Computed values

| Crystal | Space group | System | Functional | V/N [Å³/atom] | lab value |
|---|---|---|---|---|---|
| Cd3ZnTe4 | R3m | - | GGA-PBEsol | 33 | - |
| NpSe2 | P4/nmm | - | r²SCAN | 24 | - |
| C18H12N6NiS4 | P-1 | 4 GPa | r2SCAN+rVV10 | 10 | C18H12N6NiS4 (P-1) at ambient pressure: volume = 12.39 Å³/atom (15 K, diffraction) |
| GeSnC | P2/c | - | GGA-PBEsol | 19 | - |